When Pd2PtAg2Au2 (space group No. 12) is calculated with r2SCAN, the atomic volume is 16 A^3/atom.
When SrAlSnH (space group P3m1) is calculated with r2SCAN, the atomic volume is 22 A^3/atom.
We ran r2SCAN on CaAuGe (space group No. 44) and found that its atomic volume is 21 A^3/atom. In the lab, CaAuGe (Pnma) shows a volume of 20.76 Å³/atom (diffraction).
We ran r2SCAN+rVV10 on ZnBeTe2 (space group No. 156) and found that its atomic volume is 25 A^3/atom.
We ran r2SCAN+U+rVV10 on LiTlMnBr6 (space group No. 149) and found that its atomic volume is 27 A^3/atom.
We ran r2SCAN on Ir2GeSi (space group No. 14) and found that its atomic volume is 15 A^3/atom.
We ran r2SCAN on Ra2LaPtO6 (space group No. 225) and found that its atomic volume is 16 A^3/atom.
We ran r2SCAN on VNi (space group No. 51) and found that its atomic volume is 12 A^3/atom.